Calculated properties

Sr-åkermanite (Sr$_{2}$MgSi$_{2}$O$_{7}$) (P$\bar{4}$2$_{1}$m) | hybrid DFT (HSE06) | computed least direct gap: 6.63 eV | computed band gap with spin-orbit coupling: 6.33 eV [lab value: optical gap = 7.29 eV (powder, 10 K, host exciton peak in synchrotron VUV excitation spectrum)]
Sc3ReO (C2/m) | DFT (r2SCAN) | shear modulus: 75 GPa | Young's modulus: 188 GPa
zirconium tin selenide ZrSnSe$_{4}$ (P$\bar{3}$m1) | a fit to the RPA's screening (on r2SCAN's bands) | inverse range of the screening: 1.23 Å⁻¹
intermetallic In$_{2}$Bi (P6$_{3}$/mmc), (11$\bar{2}$0)-oriented surface | RPBE (remark: relaxed again to a volume 10% larger than its try's) | adsorption energy of CO by RPBE: -0.01 eV | adsorption energy of COOH by RPBE: 0.26 eV | adsorption energy of CO less that of COOH by RPBE: -0.28 eV